Simulation summary

Within r²SCAN, the (001) face of SrTeO4 (space group Pbcn, No. 60) (film thickness 7.6 Å) is found to have an ionization energy of 6.83 eV.

GaAuMg2Sr (space group I4mm, No. 107) was studied in PET-OMAD-S (machine-learned potential), where its lowest optical phonon at the zone centre (negative if imaginary) equals 76.96 cm⁻¹.

A Zn atom occupying a Cu lattice site in CuFr2F6 (space group Fm-3m, No. 225) (substitution level 1/4) was studied in GGA-PBEsol, where its substitution energy equals -0.60 eV.

A (001) film of MgZrSn (about 8 Å thick (on the ordered crystal's own axes), with Pb for the outermost Sn) was studied in HSE, where its work function equals 4.21 eV.

Neutral antisite Nb on the Ta sublattice in Nb5Ta2 (space group C2/m, No. 12) (28-atom host supercell) was studied in HSE12s, where its density of states within about 0.4 eV of the Fermi level equals 1.157 states/eV per atom.

A Pd atom occupying an Au lattice site in AuZrGe2 (space group P4/mmm, No. 123) (substitution level 1/8) was studied in PET-OMat-S (machine-learned potential), where its substitution energy equals -0.71 eV.

The (001) face of MgCaGe (space group Pnma, No. 62) (film thickness 4.1 Å) was studied in LDA, where its ionization energy equals 2.72 eV.

Within r2SCAN+rVV10, PbBi2Po4 (space group R-3m) is found to have a lattice constant a of 4.544 Å, a lattice constant c of 42.98 Å, a density of 9.469 g/cm³, a mean distance to the nearest neighbour of 3.213 Å and a mean spacing of the layers of 14.33 Å.

Within GGA-PBEsol, a neutral Ru vacancy defect in RuMoNb2 (space group Fm-3m, No. 225) (32-atom host supercell) is found to have a density of states within about 0.4 eV of the Fermi level of 0.509 states/eV per atom.

Within vdW-DF2, a neutral Ni vacancy defect in Sn2CuNi (space group Pmma, No. 51) (32-atom supercell, elemental reference states) (remark: doubtful: it includes the strain energy of another functional's geometry) is found to have a formation energy of -0.21 eV.

A Pb atom occupying an Al lattice site in Al3CuNb2 (space group R-3m, No. 166) (substitution level 1/12) was studied in HSE (remark: doubtful: it includes the strain energy of another functional's geometry), where its substitution energy equals 2.60 eV.

Within GGA-PBEsol, the (101) face of Cu4Ag (space group P4/nmm, No. 129) (film thickness 10.7 Å) is found to have a surface energy of 1.65 J/m2.

Measurements on TiNa2F6 (P-3m1) find a volume of 13.93 Å³/atom (diffraction). Within GGA-PBEsol, TiNa2F6 (space group P-31m, No. 162) is found to have a volume of 13.0 Å³/atom.

Within GGA-PBEsol, the (11-20) face of ZrHf2N2 (space group R3m, No. 160) (film thickness 6.4 Å) is found to have a work function of 3.49 eV.

Within vdW-DF-cx, GaFe6Ge (space group Fm-3m, No. 225) is found to have a volume of 11.7 Å³/atom.

Ga5N2P2Sb (space group R3m, No. 160) was studied in HISS+SOC, where its theoretical band gap equals 0.00 eV.